Q: What does r2SCAN+SOC give for LuPt2Ni in P4/mmm?
A: The magnetic moment per atom is 0.14 Bohr magnetons per atom.

Q: What does MACE-MPA-0 (machine-learned potential) give for HoSb2O4I in P4/mmm?
A: The bulk elastic modulus is 85 GPa.

Q: What does DFT-PBEsol give for Cu2ZnSnO4 in P1 (remark: doubtful)?
A: The harmonic average of the effective mass of holes over crystal directions is 2.243 m0.

Q: What does DFT-r2SCAN give for MgZnSSe in P2/m (at a pressure of 6 GPa)?
A: The computed bandgap is 0.00 eV.

Q: What does DFT-r2SCAN give for Cu2TlAlSe4 in Ama2?
A: The volumetric mass density is 5.899 g/cm3, the average nearest-neighbor distance ⟨dNN⟩ is 2.422 angstrom, the a is 8.079 angstrom, the lattice constant b is 8.081 angstrom and the lattice constant c is 11.63 angstrom.

Q: What does DFT-r2SCAN give for TiAlCu3 in R-3m (ordering with R-3m symmetry, 57% of pairs unlike)?
A: The formation enthalpy is -0.17 eV/atom.

Q: What does SevenNet-l3i5+D3(BJ) (machine-learned potential) give for BaAg2GeSSe3 in P1?
A: The modulus of rigidity (Hill average) is 11.91 GPa, the Hill Young's modulus EH is 32.32 GPa, the νH is 0.357, the polycrystalline longitudinal elastic wave velocity vl is 3.056 km s⁻¹, the transverse sound velocity vt of the polycrystalline aggregate is 1.442 km s⁻¹ and the Debye temperature ΘD from the average sound velocity is 164.8 K.

Q: What does MACE-MPA-0 (machine-learned potential) give for Mn2CrB6 in P6/mmm?
A: The formation enthalpy is -0.33 eV/atom.

Q: What does DFT-HSE06 give for strontium squarate in I41/amd (with the lattice vectors of CaC4O4)?
A: The computed min. direct gap is 5.465 eV.

Task: estimate the PET-MAD-S 1.6 (machine-learned potential) result for ZrTiIr6 in Fm-3m (+0.8% uniaxial strain along [001]).
Answer: strain energy per atom 0.812 meV atom⁻¹ and uniaxial tensile stress (negative in compression) 2.295 GPa

Q: What does r2SCAN+D3(BJ) give for TaMo2S3Se3 in Cm (ε_biax = +1.5% in the (001) plane, all other strains zero)?
A: The density of states N(E) averaged over approximately EF ± 0.2 eV is 0.310 states/eV per atom, the strain energy per atom is 3.280 meV atom⁻¹ and the mean in-plane stress σ∥ (positive = tensile) is 1.910 GPa.

Task: estimate the DFT-r2SCAN result for palladium silicide in P63/mmc (at a pressure of 15 GPa).
Answer: volume strain εV -6.757 %

Task: estimate the DFT (LDA) result for Mg2Pb2S3Se in Cmm2.
Answer: conduction-band effective mass 0.44 m0

Q: What does DFT-r2SCAN give for Zr6MnSn2 in P-62m?
A: The mean atomic volume is 21.5 A^3/atom.

Q: What does PBEsol+DMFT give for CoAl3 in P63/mmc?
A: The maximum PM-phase persistent d-shell moment is 0.057 μ_B, the largest unscreened (instantaneous) d-shell local moment is 1.310 μ_B and the quasiparticle mass renormalisation is 1.115.

Task: estimate the GAM result for MoNi3 in Pmmm.
Answer: lowest Γ-point phonon frequency excluding acoustic modes (imaginary reported as negative) 115.0 cm-1

Task: estimate the DFT-r2SCAN result for V4Co5Bi5 in I-4.
Answer: harmonic average of the effective mass of holes over crystal directions 1.642 m0

Q: What does SevenNet-0 (machine-learned potential) give for B2 WMo (biaxial ε∥ = -1%, (001) plane)?
A: The lowest Γ-point phonon frequency excluding acoustic modes (imaginary reported as negative) is 106.3 cm-1.

Q: What does DFT-PBEsol give for Ga6O in R-3m?
A: The lowest Γ-point phonon frequency excluding acoustic modes (imaginary reported as negative) is 48.32 cm-1.

Task: estimate the LDA+U result for tin dioxide in P63/mmc.
Answer: computed bandgap 1.23 eV
As measured, SnO2 (tetragonal, P42/mnm) has a band gap of 3.6 eV.

Q: What does DFT-r2SCAN give for Cd2FeHgTe4 in Pmm2 (uniaxial [010] strain of +0.75%)?
A: The maximum site-projected spin moment is 3.429 μ_B, the strain energy per atom is 0.251 meV atom⁻¹ and the uniaxial tensile stress (negative in compression) is 0.321 GPa.

Q: What does PET-OMat-S (machine-learned potential) give for Ca2LaPt2PdGa3 in Amm2 (remark: without LO-TO splitting)?
A: The highest optical phonon frequency at Γ is 214 cm-1.

Task: estimate the optPBE-vdW result for Ti2InN in R3m.
Answer: density of states N(E) averaged over approximately EF ± 0.2 eV 0.628 states/eV per atom and mean carrier speed at the Fermi energy 2.455 10⁵ m/s

Task: estimate the PET-OMat-S (machine-learned potential) result for In5AlN3As3 in P3m1 (+4.5% shear strain between [0001] and [11-20]).
Answer: strain energy per atom 2.858 meV atom⁻¹ and stress in shear 1.000 GPa

Task: estimate the DFT-r2SCAN result for Mo3Sb7 in Im-3m (+2% uniaxial strain along [001], other dimensions held).
Answer: density of states N(E) averaged over approximately EF ± 0.4 eV 0.805 states/eV per atom, strain energy per atom 4.434 meV atom⁻¹ and uniaxial tensile stress (negative in compression) 3.202 GPa

Q: What does SevenNet-0 (machine-learned potential) give for LaMnPdSb2 in P4/nmm?
A: The lowest Γ-point phonon frequency excluding acoustic modes (imaginary reported as negative) is -29.47 cm-1.

Q: What does SevenNet-l3i5 (machine-learned potential) give for WRu2Co in Pmm2?
A: The bulk elastic modulus is 286 GPa.

Q: What does DFT-PBEsol give for nickel monoaluminide in R-3m?
A: The Debye temperature ΘD from the average sound velocity is 493.7 K.

Task: estimate the vdW-DF2 result for GaSF in P3m1 (at a pressure of 0.5 GPa).
Answer: harmonic average of the effective mass of holes over crystal directions 1.753 m0

Task: estimate the HSE06+D3(BJ) result for C16H12N2O8PtS4 in P-1 (at a pressure of 8 GPa).
Answer: lowest Γ-point phonon frequency excluding acoustic modes (imaginary reported as negative) 80.68 cm-1

Task: estimate the optPBE-vdW result for manganese aluminum boride MAB phase (biaxial ε∥ = +1.2%, (100) plane).
Answer: density of states N(E) averaged over approximately EF ± 0.2 eV 0.541 states/eV per atom, spin polarization near EF 33.80 %, maximum site-projected spin moment 0.424 μ_B, strain energy per atom 3.140 meV atom⁻¹ and mean in-plane stress σ∥ (positive = tensile) 4.204 GPa
In experiments on unstrained Mn2AlB2 (Cmmm), the ordered moment is 0.71 μB (for Mn, at 1.6 K, by neutron diffraction).

Task: estimate the DFT-r2SCAN result for Ba3NiN2O in P4/mmm.
Answer: maximum site-projected spin moment 1.026 μ_B